When GdNb3O6 [P6322] is calculated with HSE06, on the structure from r²SCAN, of the electrons alone, at long wavelengths, the optical birefringence from the HSE06 hybrid functional is 1.115 and the index of refraction calculated with HSE06 is 2.847. When TiSn9O20 [C2/m] is calculated with HSE06, on the structure from r²SCAN, of the electrons alone, at long wavelengths, the optical birefringence from the HSE06 hybrid functional is 0.117 and the index of refraction calculated with HSE06 is 2.021. When TiRuTe [F-43m] is calculated with HSE06, on the structure from r²SCAN+rVV10, of the electrons alone, at long wavelengths, the optical birefringence from the HSE06 hybrid functional is 0.000 and the index of refraction calculated with HSE06 is 3.927. We ran HSE06, on the structure from r²SCAN+rVV10, of the electrons alone, at long wavelengths on NaSbTe2 [Fd-3m] and found that its optical birefringence from the HSE06 hybrid functional is 0.000 and its index of refraction calculated with HSE06 is 3.723. We ran HSE06, on the structure from r²SCAN+rVV10, of the electrons alone, at long wavelengths on SnS [P213] and found that its optical birefringence from the HSE06 hybrid functional is 0.000 and its index of refraction calculated with HSE06 is 3.016. When SnS (orthorhombic) is measured, the refractive index is 3.6 (single crystal, infrared, extrapolated to zero wavelength, excluding lattice and free-carrier parts, infrared reflection). When BN [Pm-3n] is calculated with HSE06, on the structure from r²SCAN, of the electrons alone, at long wavelengths, the optical birefringence from the HSE06 hybrid functional is 0.000 and the index of refraction calculated with HSE06 is 1.621. In the lab, BN (hexagonal layered (hBN), P63/mmc) shows a size of the birefringence of 0.9 (single crystal, at 250 nm, optically negative, imaging spectroscopic ellipsometry). In the lab, BN (phase not stated) shows a refractive index of 2.117 (at 589 nm, 4-coordinate polymorph). We ran HSE06, on the structure from r²SCAN, of the electrons alone, at long wavelengths on KAsP2O7 [P21/c] and found that its optical birefringence from the HSE06 hybrid functional is 0.033 and its index of refraction calculated with HSE06 is 1.614. We ran HSE06, on the structure from r²SCAN+rVV10, of the electrons alone, at long wavelengths on OsSiTe [P21/c] and found that its optical birefringence from the HSE06 hybrid functional is 0.383 and its index of refraction calculated with HSE06 is 3.917. We ran HSE06, on the structure from r²SCAN, of the electrons alone, at long wavelengths on Ti2SnO6 [C2/c] and found that its optical birefringence from the HSE06 hybrid functional is 0.057 and its index of refraction calculated with HSE06 is 2.224. We ran HSE06, on the structure from r²SCAN, of the electrons alone, at long wavelengths on SrHg3B4O10 [P1] and found that its optical birefringence from the HSE06 hybrid functional is 0.259 and its index of refraction calculated with HSE06 is 1.760. When irarsite (IrAsS) [P213] is calculated with HSE06, on the structure from r²SCAN+rVV10, of the electrons alone, at long wavelengths, the optical birefringence from the HSE06 hybrid functional is 0.000 and the index of refraction calculated with HSE06 is 3.540. When YInTe2 [R-3m] is calculated with HSE06, on the structure from r²SCAN+rVV10, of the electrons alone, at long wavelengths, the optical birefringence from the HSE06 hybrid functional is 0.241 and the index of refraction calculated with HSE06 is 3.160. When VO2F [P21/c] is calculated with HSE06, on the structure from r²SCAN, of the electrons alone, at long wavelengths, the optical birefringence from the HSE06 hybrid functional is 0.370 and the index of refraction calculated with HSE06 is 1.917. When SiC3 [P42/nmc] is calculated with HSE06, on the structure from r²SCAN, of the electrons alone, at long wavelengths, the optical birefringence from the HSE06 hybrid functional is 0.077 and the index of refraction calculated with HSE06 is 2.056. We ran HSE06, on the structure from r²SCAN+rVV10, of the electrons alone, at long wavelengths on 2H-MoTe2 [P63/mmc] and found that its optical birefringence from the HSE06 hybrid functional is 1.384 and its index of refraction calculated with HSE06 is 3.858. Experimentally, it has a size of the birefringence of 1.54 (roughly, negative, for light of 1,550 nm, by spectroscopic ellipsometry, on exfoliated multilayer flakes) and a refractive index of 3.3 (2H, at 1550 nm, along c, spectroscopic ellipsometry). When Li2C2O4 [P21/c] is calculated with HSE06, on the structure from r²SCAN, of the electrons alone, at long wavelengths, the optical birefringence from the HSE06 hybrid functional is 0.143 and the index of refraction calculated with HSE06 is 1.589. When SiO2 [Immm] is calculated with HSE06, on the structure from r²SCAN, of the electrons alone, at long wavelengths, the optical birefringence from the HSE06 hybrid functional is 0.057 and the index of refraction calculated with HSE06 is 1.305. Measurements on SiO2 (quartz) find a refractive index of 1.544 (at 589 nm, uniaxial crystal). Measurements on SiO2 (quartz, P3121) find a size of the birefringence of 0.00891 (single crystal, at 750 nm). We ran HSE06, on the structure from r²SCAN+rVV10, of the electrons alone, at long wavelengths on cristobalite-like GeSe2 [I-42d] and found that its optical birefringence from the HSE06 hybrid functional is 0.070 and its index of refraction calculated with HSE06 is 2.557. Experiment gives GeSe2 (phase not stated) a refractive index of 3.32 (at 589 nm, greatest principal value). We ran HSE06, on the structure from r²SCAN+rVV10, of the electrons alone, at long wavelengths on BiNbO4 [P2/c] and found that its optical birefringence from the HSE06 hybrid functional is 0.262 and its index of refraction calculated with HSE06 is 2.424. We ran HSE06, on the structure from r²SCAN, of the electrons alone, at long wavelengths on LiAlO2 [R-3m] and found that its optical birefringence from the HSE06 hybrid functional is 0.087 and its index of refraction calculated with HSE06 is 1.658. Experimentally, LiAlO2 (phase not stated) has a refractive index of 1.624 (at 589 nm, in the basal plane). When MnTaTe [F-43m] is calculated with HSE06, on the structure from r²SCAN+rVV10, of the electrons alone, at long wavelengths, the optical birefringence from the HSE06 hybrid functional is 0.000 and the index of refraction calculated with HSE06 is 4.532. When TiSn3O5 [R3] is calculated with HSE06, on the structure from r²SCAN+rVV10, of the electrons alone, at long wavelengths, the optical birefringence from the HSE06 hybrid functional is 0.013 and the index of refraction calculated with HSE06 is 2.376. When AlN [P6122] is calculated with HSE06, on the structure from r²SCAN, of the electrons alone, at long wavelengths, the optical birefringence from the HSE06 hybrid functional is 0.017 and the index of refraction calculated with HSE06 is 1.880. In the lab, AlN (phase not stated) shows a refractive index of 2.2 (single crystal, approximate, nearly constant over 400-600 nm). When Ca2Zr3O8 [C2/m] is calculated with HSE06, on the structure from r²SCAN, of the electrons alone, at long wavelengths, the optical birefringence from the HSE06 hybrid functional is 0.191 and the index of refraction calculated with HSE06 is 1.876.